At the r2SCAN+SOC level, Al2 Hf3 Nb1 in C2/m shows a DOS within ~0.4 eV of EF of 0.758 states/eV per atom.

At the EAM (force field) level, C16 Zr₂Ni in I4/mcm shows an atomic volume of 17.8 Å³ per atom. As measured, it has a volume of 18.47 Å³/atom (diffraction).

According to rev-vdW-DF2, PdPtF6 in R-3 has a DOS within ~0.2 eV of EF of 1.227 states/eV per atom.

At the LDA level, ordered Hf₀.₅Zr₀.₅Al in Amm2 shows a DOS within ~0.2 eV of EF of 0.688 states/eV per atom and an average electron speed at the Fermi level of 4.100 10⁵ m/s.

According to PET-MAD-S 1.6 (machine-learned potential), In4 N1 P1 Sb2 in Amm2 has a lowest ω_opt(Γ) (< 0 if imaginary) of 41.18 cm^-1.

At the HSE06+D3(BJ) level, ordered Ta₀.₇₅Nb₀.₂₅Se₂ in R3m shows an atomic volume of 20.5 Å³ per atom.

According to PET-OMat-S (machine-learned potential), Cd1 S4 Se2 Zn5 in P3m1 has an elastic stiffness coefficient c44 of 23.61 GPa, a VRH Poisson's ratio of 0.303, an aggregate compressional wave velocity VP of 4.645 km s⁻¹, a vt (polycrystal) of 2.471 km s⁻¹ and a Debye temperature ΘD from the average sound velocity of 292.2 K.

According to optPBE-vdW, ordered Ga₀.₇₅Al₀.₂₅As₀.₅Sb₀.₅ in P3m1 (ε_biax = -1% in the (112̄0) plane) has an atomic volume of 26.7 Å³ per atom.

At the r2SCAN+D3(BJ)-ATM level, As2 Ga2 In5 P5 in R3m (ε_biax = -1.5% in the (0001) plane) shows a calculated minimum direct band gap of 0.611 eV.

According to r2SCAN, dicalcium cuprate in Immm (+1.5% strain along [001], no Poisson relaxation) has a ⟨dNN⟩ of 2.067 Å, a d_min(O–first shell) of 1.892 Å and a longest O–neighbour distance in the first coordination sphere of 1.959 Å.

According to BEEF-vdW, B1 Ca1 N3 Sr2 in P4/mmm has an atomic volume of 17.1 Å³ per atom.

According to PBEsol, hafnium digermanide in Cmcm (uniaxially strained by -2% along [001]) has a DOS within ~0.2 eV of EF of 0.271 states/eV per atom, an E(ε) − E(0) of 3.785 meV per atom and a longitudinal stress in uniaxial tension (+) or compression (−) of -3.518 GPa.